First-principles data

Crystal  Space group  Case  Functional  Remark  Result  expt.
triclinic Na4TeO5  P-1, no. 2  -  G0W0@r2SCAN  -  computed G₀W₀ gap 5.27 eV  -
tetragonal AgDyTe2  P-421m, no. 113  start: r²SCAN  GW (G0W0@r2SCAN)  4f levels left out  computed E_g 1.67 eV  -
tetragonal ZnBa2N2  I4/mmm, no. 139  -  HSE06  -  mean atomic volume 22.5 A^3/atom  volume 22.51 Å³/atom (diffraction)
Pb16Tm7LuSb8O48  C2  -  r2SCANh  -  mean atomic volume 14.0 A^3/atom  -
monoclinic Rb2B2Se7  C2/c, no. 15  -  r2SCAN  -  compression modulus 15 GPa  -
rhombohedral ordered Zr0.75Ti0.25N  R-3m, no. 166  carbon interstitial  r2SCAN  -  interstitial carbon binding energy -3.49 eV; change in cell volume induced by one extra carbon atom 11.3 Å³; change in total magnetic moment of the cell on adding one C atom 0.00 μB  -
pyrochlore Sn2Lu2O7  -  ion: Cu, by: interstitial, directions: 1  r2SCAN (on a learned potential's structures, which DFT didn't relax again where its forces were small, with any size correction from that potential's own relaxations)  here with no correction for the supercell's size  copper interstitial migration energy along the most favorable pathway 1.636 eV  -
monoclinic BiTe2  C2/m, no. 12  -  rev-vdW-DF2  -  mean atomic volume 34.7 A^3/atom  -
orthorhombic Zn3Rh2Li  Cmmm, no. 65  -  r2SCAN+rVV10  -  net magnetic moment μ 0.00 μB/atom  -
orthorhombic AlSiCN  Pmc21, no. 26  -  r2SCAN+rVV10  -  mean atomic volume 10.4 A^3/atom  -
Co2VGa  Fm-3m  (110) surface, slab: large  RPBE  -  ΔE_OH* (RPBE) -0.847 eV  -
tetragonal Hf3Ge2  P4/mbm, no. 127  boron interstitial  PBEsol  -  interstitial boron binding energy 0.42 eV; change in cell volume induced by one extra boron atom 6.3 Å³; change in total magnetic moment of the cell on adding one B atom 0.00 μB  -
rhombohedral Ag3PmTe3  R-3, no. 148  neutral missing tellurium atom  r2SCAN+rVV10  4f moments left out  change in net spin moment caused by a single vacancy 0.00 μB  -
tetragonal MgCu2O4  I41/amd, no. 141  (001) slab  r2SCAN  -  ionization potential (IP) 5.79 eV  -
rhombohedral La4Ba3O9  R3, no. 146  -  HSE06  -  mean atomic volume 19.6 A^3/atom  -
orthorhombic Ir2Pr2Li  Immm, no. 71  neutral missing iridium atom, at the Ir-rich extreme  r2SCAN  -  defect formation energy 1.70 eV  -